At the SCAN level, orthorhombic Bi1 Ga2 La1 O6 (Imm2) shows an electron effective mass of 0.49 m₀.
At the SevenNet-l3i5 (machine-learned potential) level, rhombohedral F3 S2 Se1 Y3 (R32) shows a shear sound speed (polycrystalline) of 2.944 km s⁻¹ and an elastic Debye temperature θD of 377.8 K.
According to r2SCAN meta-GGA, monoclinic C3 Mg2 N6 Zn1 (C2/m) (at p = 4 GPa) has a static k value of 10.
According to r²SCAN+D3(BJ)+SOC, tetragonal B2 V3 (P4/mbm) has a volume per atom of 10 Å³ per atom. Measurements on it find a volume of 10.02 Å³/atom (diffraction).
According to DFT (PBEsol), hexagonal Ag1 Au1 Rb2 Se2 (P6̄m2) has a bulk modulus K of 35 GPa.
According to HSE06 hybrid DFT, rhombohedral ordered In₀.₂Ga₀.₆Al₀.₂Sb (R3m) ((0001)-plane biaxial strain: +1%) has a computed band-gap energy of 0.4 eV.
According to r²SCAN+D3(BJ)-ATM, trigonal In2 N1 Ti6 (P3̄m1) (using the Ti₆Al₂N cell parameters) has a DOS near EF (about ±0.2 eV) of 0.990 states/eV per atom.
According to r2SCAN meta-GGA, monoclinic K3 S1 Sc3 Se2 Te3 (Cm) (uniaxial strain ∥ [100]: -0.8%) has a softest optical mode frequency at q = 0 (negative if unstable) of 86.05 1/cm, a ⟨ε∞⟩ of 6.621 and a directionally averaged long-wavelength refractive index of 2.573.
According to HSE06 hybrid DFT, A15 Fe (Pm3̄n) has a volume per atom of 13 Å³ per atom. In the lab, Fe (Im-3m) shows a volume of 11.78 Å³/atom (298 K, diffraction).
At the HSE06@PBE level, cubic F6 K2 Na1 Rh1 (Fm3̄m) shows a computed band-gap energy of 4.4 eV.
According to PBEsol+SOC, tetragonal Pd3 Rh1 Sc4 (P4/mmm) (remark: doubtful) has a DOS near EF (about ±0.2 eV) of 0.606 states/eV per atom.
At the DFT (PBEsol) level, rhombohedral K4 Sb2 Zn1 (R3̄m) (remark: doubtful) shows a hole effective mass mh* harmonically averaged over directions of 1.623 m₀.